First-principles data

| Crystal | Symmetry | Method | Volume per atom [Å³/atom] | experiment |
|---|---|---|---|---|
| orthorhombic Fe7Mn | #47 | r2SCAN | 12 | - |
| Dy6TlSi2 | Immm | r2SCAN | 26 | - |
| rhombohedral Rh2Se3 | #166 | r2SCAN+rVV10 | 19 | - |
| orthorhombic B4CrY | #55 | revTPSS | 10 | volume 9.87 Å³/atom (diffraction) |
| rhombohedral GeOPr | #166 | r2SCAN | 20 | - |
| TaMo4 | I4/mmm | r2SCAN | 16 | - |
| Ba4N2Cl5 | Immm | vdW-DF3-opt2 | 29 | - |
| InGa2Sb3 | Cc | r2SCAN+rVV10 | 30 | - |
| monoclinic Ga4O7Sr | #15 | r2SCAN0 | 14 | volume 14.11 Å³/atom (diffraction) |
| tetragonal Nb5W3 | #123 | r2SCAN | 17 | - |
| cubic Mg3O4Zn | #221 | r2SCAN+rVV10 | 9 | - |
| rhombohedral HfN2Y | #166 | r2SCAN | 13 | - |
| orthorhombic PrTl2 | #65 | r2SCAN | 29 | - |
| Rh4In3Ga | P4/mmm | r2SCAN+rVV10 | 16 | - |
| monoclinic CuNbO3 | #12 | r2SCAN | 14 | volume 13.54 Å³/atom (diffraction) |
| rhombohedral AlIn3O6 | #148 | r2SCAN | 12 | - |
| tetragonal Ge2LaRh2 | #139 | r2SCAN | 19 | - |
| tetragonal NbPdTi2 | #123 | r2SCAN+rVV10 | 16 | - |
| Cu5Zn6V6O26 | P-1 | r2SCAN+U | 12 | - |
| cubic Laves phase Co2Ti | - | r2SCAN | 12 | volume 12.55 Å³/atom (diffraction) |
| tetragonal FeLa2Si2Tc | #115 | r2SCAN | 21 | - |
| cubic IrNa2Sr6 | #225 | r2SCAN | 47 | - |
| trigonal N4O9Ra3Si6 | #143 | r2SCAN | 15 | - |
| trigonal LiSScSe | #156 | r2SCAN | 21 | - |
| tetragonal HfMgPd | #129 | r2SCAN | 18 | - |
| tetragonal CdMgSe4Zn2 | #121 | r2SCAN | 25 | - |
| monoclinic Co3FeLi4O16P4 | #6 | r2SCAN+U | 10 | - |
| tetragonal Cr8V | #139 | r2SCAN | 13 | - |
| Mg3Ge9B36C | R3m | PBEsol | 10 | - |
| rhombohedral AlAsO3 | #148 | r2SCAN+D4 | 12 | - |
| hexagonal CoFe4Nd | #187 | r2SCAN | 15 | - |
| tetragonal ReTa2 | #139 | r2SCAN | 17 | - |